Computed values

Formula & Symmetry & Case & experiment & Functional & Remark & Result \\
\hline
LaZnAsN & R3m & - & - & HSEsol+SOC & - & volume 20 Å³ per atom \\
SrIn₂ & P4/nmm & - & - & DFT (r2SCAN) & - & volume 31 Å³ per atom \\
TiTa3Nb2C6 & P3m1 & - & - & MACE-MPA-0 (machine-learned potential) & - & shear modulus (Hill average) 201.5 GPa; Young's modulus (Hill average) 504.6 GPa; elastic constant C11 593.6 GPa; elastic constant C12 194.1 GPa; elastic constant C13 227.1 GPa; elastic constant C33 569.9 GPa \\
hafnium monosilicide & Fm3̄m & - & HfSi (Pnma): volume = 16.97 Å³/atom (diffraction) & DFT (r2SCAN) & - & volume 19 Å³ per atom \\
LaY₂InN & P4/mmm & - & - & DFT (r2SCAN) & - & density of states within about 0.4 eV of the Fermi level 0.419 states/eV per atom; shear modulus (Hill average) 57.70 GPa; Young's modulus (Hill average) 140.6 GPa; highest zone-centre vibration of the computed cell 369.2 cm⁻¹; Poisson's ratio (Hill average) 0.218; longitudinal speed of sound in a polycrystal 5.095 km/s \\
BaSrV₂O₇ & C2 & - & - & r2SCAN+D3(BJ) & doubtful & electron effective mass 2.98 electron masses \\
CdHfN₂ & R3̄m & under biaxial strain of +0.8% in the (0001) plane & - & HSE12 & - & theoretical smallest direct gap 3.740 eV; energy relative to the unstrained cell 2.279 meV/atom; mean in-plane stress, positive in tension 3.802 GPa \\
Ga₅NAs₄ & I4̄ & - & - & DFT-PBEsol & - & formation energy -0.3 eV per atom \\
Mo4Pt3Ir & Cmm2 & - & - & OFR2 & doubtful: it includes the strain energy of another functional's geometry & formation energy -0.4 eV per atom \\
InAlTe₂ & C2/m & - & - & DFT (r2SCAN) & - & electron effective mass 0.34 electron masses \\
Ti₂SiN & R3m & - & - & DFT-PBEsol & - & elastic Debye temperature 736.2 K \\
CaAl2O4 & P21/m & -1.2% uniaxial strain along [100] & - & rigid-ion Morse (force field) & - & energy relative to the unstrained cell 1.563 meV/atom; uniaxial stress, positive in tension -4.101 GPa \\
TiSn₃S₃Se₅ & P3m1 & +0.8% uniaxial deformation along [11̄00] & - & r2SCAN+D3(BJ) & doubtful & lowest optical phonon at the zone centre (negative if imaginary) 15.49 cm⁻¹ \\
ScAl₄Sb₃P₂ & P1 & - & - & DFT (LDA) & - & volume 26 Å³ per atom \\
ScAgGa & P6̄m2 & [11̄00] axis strained by +1.5%, remaining dimensions unchanged & - & DFT (r2SCAN) & - & mean distance to the nearest neighbour 2.741 Å; shortest distance from Ga to its first shell of neighbours 2.592 Å; longest distance from Ga to its first shell of neighbours 2.607 Å \\
CaInAlCl₄F₂ & C2 & - & - & DFT (LDA) & - & volume 22 Å³ per atom \\
Ca3MgF8 & Immm & - & - & SevenNet-l3i5+D3(BJ) (machine-learned potential) & - & volume 15 Å³ per atom \\
TaMo5 & Cmmm & +2% biaxial strain in the (001) plane, other dimensions held & - & PET-OMAD-S (machine-learned potential) & - & energy relative to the unstrained cell 20.39 meV/atom; mean in-plane stress, positive in tension 10.00 GPa \\
CdY2Ag & P4/mmm & +1.2% biaxial strain in the (001) plane & - & DFT-PBEsol & - & volume 24 Å³ per atom \\
Ti2CO & P4/mmm & - & - & r2SCAN+rVV10 & - & formation energy -1.9 eV per atom \\
MoCu4Al3 & P4/mmm & on the lattice of MoRu4Al3 & - & hybrid DFT (HSE06) & - & lowest optical phonon at the zone centre (negative if imaginary) 15.57 cm⁻¹ \\
SnGeSi & P3̄m1 & - & - & DFT-PBEsol & - & density of states within about 0.2 eV of the Fermi level 0.057 states/eV per atom \\
In5GaAl2O12 & P1 & +3% biaxial strain in the (100) plane, other dimensions held & - & DFT (r2SCAN) & - & lowest optical phonon at the zone centre (negative if imaginary) 94.30 cm⁻¹; mean electronic relative permittivity 4.109; long-wavelength refractive index (mean over directions) 2.027 \\
GaAlB₃N₅ & R3m & 20 GPa & - & DFT-PBEsol & - & volume 7 Å³ per atom \\